* R-diniobium pentoxide (100), 6.5 Å thick film: DFT (PBEsol) E_vac − E_VBM 5.91 eV [experimental value: Nb2O5 (phase not stated): ionisation energy 7.79 eV]
* Al5PAs3Sb (R3m), (11-20) surface, 6.1 Å film: PBE+D3(BJ) E_vac − E_VBM 5.13 eV
* CuPt-ordered Ga0.5In0.5As (11-20) (R3m), 8.3 Å thick film: DFT (PBEsol) E_vac − E_VBM 4.98 eV
* Li2Zn2PAs (R3m), (11-20) surface, 6.2 Å film: DFT (PBE) E_vac − E_VBM 4.21 eV
* Pb3SnO4 (Pm), freestanding sheet, 2 monolayers: vdW-DF-C09 (remark: doubtful) E_vac − E_VBM 4.84 eV
* Ga6Te2SeS3, freestanding sheet: DFT (r2SCAN) (remark: doubtful) E_vac − E_VBM 6.02 eV
* ordered Mg0.25Zn0.75S0.5Se0.5 (11-20) (P3m1), 10.0 Å thick film: DFT (PBE) E_vac − E_VBM 5.86 eV
* geikielite (magnesium titanium trioxide) (R-3), (0001) facet, 13.9 Å thick film: PBE+U E_vac − E_VBM 5.72 eV
* ordered In0.75Ga0.25As0.5Sb0.5 (010) (Cm), 8.8 Å thick film: optB88-vdW E_vac − E_VBM 4.78 eV
* Ga2Al2GeO8 (C2/m), (001) surface, 22.9 Å film: WC E_vac − E_VBM 6.76 eV
* α-cristobalite-like CO2 (P41212), (001) surface, 12.7 Å film: DFT (PBE) E_vac − E_VBM 9.15 eV
* 15R-zinc monosulfide (11-20) (R3m), 7.6 Å thick film: DFT (PBEsol) E_vac − E_VBM 6.15 eV [experimental value: ZnS (phase not stated): ionisation energy 7.5 eV (photothreshold)]
* hafnium(IV) oxide (100) (P4_2/nmc), 8.8 Å thick film: DFT (LDA) E_vac − E_VBM 5.42 eV
* rutile TiO2 (P42/mnm), (110) surface, 12.9 Å film: DFT (LDA) E_vac − E_VBM 7.70 eV [experimental value: ionisation energy 8.2 eV ((110) face)]
* CdPbSTe (11-20) (R3m), 6.3 Å thick film: DFT (r2SCAN) E_vac − E_VBM 5.24 eV
* MgSn2GeO4, freestanding sheet: SCAN (remark: doubtful) E_vac − E_VBM 5.59 eV